Calculated properties

According to DFT-PBEsol, LiSr2AgO4 (P4/mmm) (+3% uniaxial strain along [001], other dimensions held) (remark: without LO-TO splitting) has a top optical phonon of 581 cm⁻¹.

According to PET-OMat-S (machine-learned potential), NbMo4Si (Amm2) (uniaxially strained by -1% along [001]) (remark: without LO-TO splitting) has a top optical phonon of 291 cm⁻¹.

According to DFT (r2SCAN), Ga4AlSb5 (Imm2) (remark: without LO-TO splitting) has a top optical phonon of 318 cm⁻¹.

According to DFT (r2SCAN), AgLiZnTe2 (P3m1) (remark: without LO-TO splitting) has a top optical phonon of 312 cm⁻¹.

At the hybrid DFT (HSE06) level, YAl2B2N5 (Imm2) (remark: without LO-TO splitting) shows a top optical phonon of 944 cm⁻¹.

According to hybrid DFT (HSE06), Sc4Zr2Al2ON (I4/mmm) (remark: without LO-TO splitting) has a top optical phonon of 562 cm⁻¹.

At the DFT (r2SCAN) level, InGa5P6 (R3) (remark: without LO-TO splitting) shows a top optical phonon of 385 cm⁻¹.

At the r²SCAN+D3(BJ) level, In4SeS3 (Cm) (-0.5% isotropic strain within the (100) plane) (remark: without LO-TO splitting) shows a top optical phonon of 313 cm⁻¹.

At the DFT-PBEsol level, Sc5Al3N8 (Pmmm) (remark: without LO-TO splitting) shows a top optical phonon of 741 cm⁻¹.

At the BEEF-vdW level, In3AlP3Sb (R3m) (remark: without LO-TO splitting) shows a top optical phonon of 324 cm⁻¹.

At the LDA+U level, cesium orthovanadate (I-42m) (remark: without LO-TO splitting) shows a top optical phonon of 828 cm⁻¹.

According to hybrid DFT (HSE06), Fr2MoCuI6 (Fm-3m) (under 0.5 GPa pressure) (remark: not the ground state; without LO-TO splitting) has a top optical phonon of 174 cm⁻¹.

At the DFT-PBEsol level, Cd5Cu (P-3m1) (remark: without LO-TO splitting) shows a top optical phonon of 189 cm⁻¹.

At the MACE-MPA-0 (machine-learned potential) level, ZrRh2 (Fd-3m) (remark: without LO-TO splitting) shows a top optical phonon of 305 cm⁻¹.

According to DFT-PBEsol, Cd2ZnO3 (Cc) (remark: without LO-TO splitting) has a top optical phonon of 504 cm⁻¹.

According to hybrid DFT (HSE06), Pb2Sb2O7 (C2/m) (on the lattice of Ca2Sb2O7) (remark: without LO-TO splitting) has a top optical phonon of 915 cm⁻¹.

At the HISS level, BaB2PbO6 (R-3) (remark: without LO-TO splitting) shows a top optical phonon of 1269 cm⁻¹.

According to DFT-PBEsol, VMn2 (C2/m) (remark: without LO-TO splitting) has a top optical phonon of 351 cm⁻¹.

According to DFT-PBEsol, Ag2ZnSnSe3S (Cm) (remark: without LO-TO splitting) has a top optical phonon of 303 cm⁻¹.

At the DFT-PBEsol level, TiAl2 (Cmmm) (remark: without LO-TO splitting) shows a top optical phonon of 357 cm⁻¹.

At the DFT (r2SCAN) level, Zr3Te (Pm-3n) (remark: without LO-TO splitting) shows a top optical phonon of 215 cm⁻¹.

According to optB88-vdW, ReMoS3Te (P3m1) (remark: without LO-TO splitting) has a top optical phonon of 435 cm⁻¹.

At the PET-OMAD-S (machine-learned potential) level, CuAl2AsS2 (I-4m2) (lattice fixed to that of CuGa2AsS2) (remark: without LO-TO splitting) shows a top optical phonon of 434 cm⁻¹.

According to DFT-PBEsol, Hg4Se2STe (Pm) (on the lattice of Cd4Se2STe) (remark: without LO-TO splitting) has a top optical phonon of 252 cm⁻¹.

At the DFT (r2SCAN) level, hafnium disulfide (Pbca) (remark: without LO-TO splitting) shows a top optical phonon of 398 cm⁻¹. Measurements on HfS2 (1T, P-3m1) find a highest zone-centre phonon of 340.2 cm⁻¹ (300 K, Raman scattering).

At the DFT-PBEsol level, Nb2Cr3Mo (R-3m) (+1% equibiaxial strain in (0001), other strain components zero) (remark: without LO-TO splitting) shows a top optical phonon of 388 cm⁻¹.

At the HSE06+D3(BJ) level, Ta2Se (P4/nmm) (uniaxially strained by -0.8% along [110]) (remark: without LO-TO splitting) shows a top optical phonon of 234 cm⁻¹.

At the PET-MAD-S 1.6 (machine-learned potential) level, HfZr4TaN6 (P3m1) (remark: without LO-TO splitting) shows a top optical phonon of 679 cm⁻¹.

At the PET-OMat-S (machine-learned potential) level, LaYPd4Al2 (P-6m2) (remark: without LO-TO splitting) shows a top optical phonon of 273 cm⁻¹.

At the DFT (r2SCAN) level, Pd2CuSn4 (R-3m) (remark: without LO-TO splitting) shows a top optical phonon of 214 cm⁻¹.

According to DFT-PBEsol, YFe2GeSi (I4mm) (-0.75% isotropic strain within the (001) plane) (remark: without LO-TO splitting) has a top optical phonon of 430 cm⁻¹.

According to PET-OMAD-S (machine-learned potential), TaNb2Au6Ga3 (Cmmm) (remark: without LO-TO splitting) has a top optical phonon of 188 cm⁻¹.